{"formula": "WSSe", "sg": "P-3m1", "case": "+1% biaxial strain in the (0001) plane", "xc": "PBE+D3(BJ)", "theoretical lowest direct bandgap [eV]": 1.038, "observed": "WSSe (alloy, P63/mmc): optical gap = 1.77 eV (1 layer, micro-photoluminescence peak)"}
{"formula": "Mo1 P1", "sg": "P6₃/mmc", "case": "+2% (0001) biaxial strain", "xc": "SevenNet-l3i5 (machine-learned potential)", "cell volume per atom [A^3/atom]": 14.7, "observed": "unstrained Mo1 P1 (P-6m2): volume = 14.35 Å³/atom (diffraction)"}
{"formula": "γ-TiCu", "xc": "GGA-PBEsol", "density of electronic states g(E) within roughly 0.2 eV on either side of the Fermi level [states/eV per atom]": 0.617, "average Fermi velocity [10⁵ m/s]": 3.711}
{"formula": "Ge2 Se1 Sn2 Te3", "sg": "Pm", "case": "uniaxial strain ∥ [100]: -2.25%", "xc": "HSE06@PBE", "remark": "doubtful: the step to a band edge, which was taken from another method's bands, may not hold here", "theoretical lowest direct bandgap [eV]": 0.668}